Simulation summary

TiZr2Ge (space group R-3m, No. 166) / SevenNet-l3i5 (machine-learned potential) (remark: not the ground state) / atomic volume: 19.7 Å³ per atom
cubic perovskite CdTiO3 (space group Pm-3m, No. 221) / GGA-PBEsol / atomic volume: 11.3 Å³ per atom [observed: volume = 10.55 Å³/atom (diffraction)]
GeSb2Se2Te2 (space group I-4m2, No. 119) / GGA-PBE / atomic volume: 30.1 Å³ per atom
Al2BiAs (space group P-4m2, No. 115) / GGA-PBE / atomic volume: 28.0 Å³ per atom
ordered Mg0.5Zn0.5O (space group P3m1, No. 156), biaxially strained by +1% in the (0001) plane / GGA-PBE / atomic volume: 12.4 Å³ per atom
ordered MoS1.5Se0.5 (space group R3m, No. 160), biaxially strained by -3% in the (0001) plane / PBE+D3(BJ) / atomic volume: 17.0 Å³ per atom
MnCoPd3Ni3 (space group P-4m2, No. 115), biaxially strained by -2% in the (001) plane / GGA-PBE / atomic volume: 12.8 Å³ per atom
Ag3Cu9Sn4 (space group Pm), +1.5% uniaxial strain along [001] / SevenNet-l3i5 (machine-learned potential) / atomic volume: 15.8 Å³ per atom